DFT results

r²SCAN+rVV10 run on Sr3GeTe4 (Pmn21) (remark: without LO-TO splitting) finished: highest zone-center phonon frequency = 156 cm-1
r²SCAN+U run on Cr2(PO4)3 (R-3c) (remark: without LO-TO splitting) finished: highest zone-center phonon frequency = 1062 cm-1
r²SCAN+rVV10 run on monoclinic Sr₆TeSe₃S₂ (C2/m) (remark: without LO-TO splitting) finished: highest zone-center phonon frequency = 212 cm-1
r²SCAN run on Mg3CdO4 (Cmmm) (remark: without LO-TO splitting) finished: highest zone-center phonon frequency = 588 cm-1
r²SCAN+U run on monoclinic Co₃(AsO₄)₂ (P2₁/c) (remark: without LO-TO splitting) finished: highest zone-center phonon frequency = 917 cm-1
r²SCAN+rVV10 run on cubic Ag₃NbSe₄ (P4̄3m) (remark: without LO-TO splitting) finished: highest zone-center phonon frequency = 281 cm-1
r²SCAN+U run on orthorhombic BaV₁₀O₁₅ (Cmce) (remark: without LO-TO splitting) finished: highest zone-center phonon frequency = 649 cm-1
r²SCAN run on zircon-type HoPO₄ (remark: without LO-TO splitting) finished: highest zone-center phonon frequency = 1062 cm-1; vs experiment: highest zone-centre phonon = 1057 cm⁻¹ (Raman)
r²SCAN+rVV10 run on tetragonal NdTeCl (P4/nmm) (remark: without LO-TO splitting) finished: highest zone-center phonon frequency = 259 cm-1
r²SCAN run on calcium titanate-type MgAl₂O₄ (remark: without LO-TO splitting) finished: highest zone-center phonon frequency = 806 cm-1; vs experiment: MgAl2O4 (cubic spinel, Fd-3m): highest zone-centre phonon = 782 cm⁻¹ (single crystal, Raman spectroscopy)
r²SCAN run on hexagonal AgAuCr₂Se₄ (P6̄m2) (remark: without LO-TO splitting) finished: highest zone-center phonon frequency = 307 cm-1
r²SCAN run on tetragonal Ag₃Ga₂AlSe₆ (I4̄) (remark: without LO-TO splitting) finished: highest zone-center phonon frequency = 358 cm-1
r²SCAN+U run on AlVMoO6 (P42nm) (remark: without LO-TO splitting) finished: highest zone-center phonon frequency = 837 cm-1
r²SCAN+rVV10 run on Sr2P2Se6 (P21/c) (remark: without LO-TO splitting) finished: highest zone-center phonon frequency = 485 cm-1
r²SCAN run on β-WB (Cmcm) (remark: without LO-TO splitting) finished: highest zone-center phonon frequency = 670 cm-1
r²SCAN run on orthorhombic Sr₃MnN₃ (Cmcm) (remark: without LO-TO splitting) finished: highest zone-center phonon frequency = 716 cm-1
r²SCAN+rVV10 run on monoclinic Al₂GeBr₈ (C2/m) (remark: without LO-TO splitting) finished: highest zone-center phonon frequency = 435 cm-1
r²SCAN+U run on Mg3ZnV8O16 (C2) (remark: without LO-TO splitting) finished: highest zone-center phonon frequency = 676 cm-1
r²SCAN run on triclinic Cd₂B₂O₅ (P1̄) (remark: without LO-TO splitting) finished: highest zone-center phonon frequency = 1418 cm-1
r²SCAN run on Ag7AlF12 (P-1) (remark: without LO-TO splitting) finished: highest zone-center phonon frequency = 570 cm-1
r²SCAN run on luzonite-type InGa3P4 (P-43m) (remark: without LO-TO splitting) finished: highest zone-center phonon frequency = 368 cm-1
r²SCAN+U run on orthorhombic LiLa₄CoO₈ (Cmmm) (remark: without LO-TO splitting) finished: highest zone-center phonon frequency = 716 cm-1
r²SCAN run on orthorhombic BiGa₂OF₇ (Imm2) (remark: without LO-TO splitting) finished: highest zone-center phonon frequency = 676 cm-1
r²SCAN+U run on monoclinic Ca₂V₃O₈ (C2/m) (remark: without LO-TO splitting) finished: highest zone-center phonon frequency = 718 cm-1